Computed values

SiO2, (001) film, about 9 Å thick, with S for the outermost O by DFT-LDA → ionization potential 7.20 eV
Bi2O2Se in I4/mmm, (101) surface, 7.4 Å film by DFT (PBEsol) → electron affinity 3.06 eV
D023 zirconium trialuminide in I4/mmm, Hg at the Al position (Hg_Al) (site 3 of 3), 8.33% Hg doping by LAK → density of states within about 0.4 eV of the Fermi level 0.270 states/eV per atom
Hg2SSe(11-20) in P3m1, film 8.7 angstroms in thickness by DFT (PBEsol) (remark: doubtful: it includes the strain energy of another functional's geometry) → surface energy 0.16 J/m²
MoTe2 in P21/m, sheet, 1 layer by r²SCAN+D3(BJ) → formation energy -0.19 eV per atom
NbMo3S7Se in P3m1, neutral Nb-on-Mo antisite (Nb_Mo) (site 2 of 3), 36-site supercell, all Δμ = 0 relative to the elemental phases by PBE+D3(BJ) → formation energy -0.54 eV
YNbSi4 in Amm2, neutral Si-on-Nb antisite (Si_Nb), 30-site supercell, all Δμ = 0 relative to the elemental phases by DFT (PBE) → formation energy 3.40 eV
Pt8In2As in P4/mmm, Ag at the Pt position (Ag_Pt) (site 3 of 3), 12.5% Ag doping by revTPSS → density of states within about 0.4 eV of the Fermi level 0.297 states/eV per atom
K4ZnP2(11-20) in R-3m, film 5.7 angstroms in thickness by r2SCAN meta-GGA → ionization potential 1.96 eV
MgZn5O6 in P3m1, neutral Mg-on-Zn antisite (Mg_Zn) (site 1 of 5), 36 atoms per supercell by DFT (PBEsol) → mean outward shift of the defect site's first shell of neighbours -0.009 Å, largest shift of a host atom 0.037 Å
TiMoN2 in P3m1, neutral N vacancy (site 1 of 4), 32-atom cell by DFT (PBEsol) → mean outward shift of the defect site's first shell of neighbours 0.048 Å, largest shift of a host atom 0.064 Å
wurtzite AlP in P63mc, (10-10) surface, 10.0 Å film by r²SCAN+rVV10 → electron affinity 3.79 eV
Hg2SeTe in R3m, neutral Te vacancy (V_Te), 28-site supercell, all Δμ = 0 relative to the elemental phases by PBE+D3 → formation energy 1.49 eV
CrNbSe4 in Pmn21 by rev-vdW-DF2 → volume 21.4 Å³ per atom
SnSSe in Cm, sheet, 2 layers by vdW-DF (remark: doubtful) → ionization potential 6.14 eV
tantalum monoarsenide(100) in I41md, film 3.5 angstroms in thickness by DFT (PBE) → ionization potential 4.90 eV
lithium nitride hydride in I41/a by r2SCAN meta-GGA → volume 9.5 Å³ per atom [expt.: volume 9.79 Å³/atom (293 K, diffraction)]
CrMo3FeCoB4 in Pm by DFT (PBE) → density of states within about 0.4 eV of the Fermi level 0.718 states/eV per atom, spin polarisation near the Fermi level -3.77 %, largest spin moment on one atom 1.785 μB, energy of mixing from Mo4FeCoB4 and Cr4FeCoB4 in the P4/m structure 14.73 meV/atom
alpha-PbO2-type germanium oxide(100), film 8.8 angstroms in thickness by DFT (PBE) → mean distance to the nearest neighbour 1.850 Å, distance between the film's outermost nuclei 8.592 Å, shortest distance between two atoms 1.784 Å
beta-Ti3Au, Pt at the Au position (Pt_Au), 1 out of 8 by r2SCAN meta-GGA → substitution energy -1.22 eV
GeSi5(11-20) in P3m1, hydrogen-terminated film, 5.9 Å thick by DFT (PBE) → distance between the film's outermost nuclei other than H 3.934 Å, shortest distance between two atoms other than H 2.354 Å
Ge5Si2C(11-20) in P3m1, film 9.4 angstroms in thickness by DFT-LDA → ionization potential 4.82 eV
YSc3AlN5 in Cm by DFT (PBEsol) → mean distance from Sc to its 6 nearest neighbours 2.249 Å, mean distance from Al to its 6 nearest neighbours 2.201 Å
antifluorite dimagnesium germanide(111), film 14.7 angstroms in thickness by PW91 → ionization potential 3.28 eV
CdMg3O4 in P-4m2, Ga at the Mg position (Ga_Mg) (site 2 of 2), 1 out of 12 by r²SCAN+D3(BJ) (remark: doubtful: it includes the strain energy of another functional's geometry) → substitution energy 2.27 eV
zinc-blende aluminium nitride by DFT (PBE) → calculated smallest direct gap 4.143 eV [expt.: AlN (F-43m): smallest direct gap 5.93 eV (film, spectroscopic ellipsometry)]
WMoS4 in Pmmn by r²SCAN+rVV10 → calculated band gap 1.00 eV [expt.: WMoS4 (alloy, P63/mmc): band gap 1.4 eV (photoluminescence at ambient conditions)]
dibarium nitride(11-20) in R-3m, film 9.8 angstroms in thickness by r2SCAN meta-GGA → mean distance to the nearest neighbour 2.534 Å, distance between the film's outermost nuclei 8.323 Å, shortest distance between two atoms 2.455 Å
Cd2STe in R3m by DFT (PBEsol) → lattice constant a 4.353 Å, lattice constant c 42.80 Å
Ga4AlP2As3(11-20) in R3m, film 5.9 angstroms in thickness by DFT (PBE) (remark: doubtful: it includes the strain energy of another functional's geometry) → surface energy 0.68 J/m²
WMoN(110) in Imma, film 7.5 angstroms in thickness by r2SCAN meta-GGA → work function 4.30 eV
elemental tantalum in Im-3m by DFT-LDA → density of states within about 0.2 eV of the Fermi level 1.326 states/eV per atom, mean Fermi velocity 6.106 10⁵ m/s